DFT results

- Sn5Fe4Si3 [No. 5]: PBEsol calculated density 6.795 g/cm^3, mean nearest-neighbour (NN) spacing 2.348 Å, unit cell dimension a 10.35 Å, unit cell dimension b 8.652 Å, length of lattice vector c 6.053 Å, interaxial angle β in the conventional cell 125.6 deg
- CdPb4S4Te [No. 87], +0.5% uniaxial strain along [100]: r2SCAN m_e* 0.24 m0
- BiAuF6 [No. 225]: LDA (remark: without LO-TO splitting) highest Γ-point phonon frequency 489 cm⁻¹
- pyrite-type platinum(IV) oxide, +1.2% biaxial strain in the (111) plane: MACE-MPA-0 (machine-learned potential) elastic strain energy 3.489 meV/atom, half-trace of the in-plane stress tensor (compression negative) 4.393 GPa
- Sc4N2Se3 [No. 12]: r2SCAN directionally averaged hole effective mass (harmonic mean) 0.690 m0
- Ga4In3P6As [No. 8], -2.25% biaxial strain in the (100) plane: r2SCAN longest P bond length in the first coordination shell 2.536 Å, strain along the (100) plane normal 1.470 %
- rock-salt lanthanum mononitride: revTPSS cell volume per atom 18 Å3/atom; vs experiment: volume 18.62 Å³/atom (diffraction)
- Ir7Ni [Fm-3m]: PBEsol unit cell dimension a 7.607 Å, calculated density 21.19 g/cm^3, mean nearest-neighbour (NN) spacing 2.690 Å
- double perovskite NiMoBa2O6: CHGNet 0.3.0 (machine-learned potential) (remark: not the ground state) incompressibility 115 GPa
- MgLi2I4 [No. 65]: PBEsol formation energy from the elements -1.4 eV per atom
- NbHf2LuO8 [No. 119]: HSE06 (remark: doubtful: two programs disagree under PBEsol) m_e* 1.09 m0
- ZrTi2Se2Te4 [No. 156]: rVV10 electronic density of states near the Fermi level (within about 0.2 eV) 0.713 states/eV per atom
- 6H-carborundum, started as P63mc (form 2): r2SCAN computed lowest direct band-gap energy E_dir 3.555 eV; vs experiment: SiC (3C, F-43m): smallest direct gap 6.0 eV (298 K)
- C6H4BCl3N2Se [C2/m]: LDA m_e* 3.05 m0
- Co2MoTi3Si3 [No. 38], +2% biaxial strain in the (001) plane: HSEsol+SOC electronic density of states near the Fermi level (within about 0.2 eV) 0.389 states/eV per atom
- HgK2F6 [No. 225]: PBEsol cell volume per atom 16 Å3/atom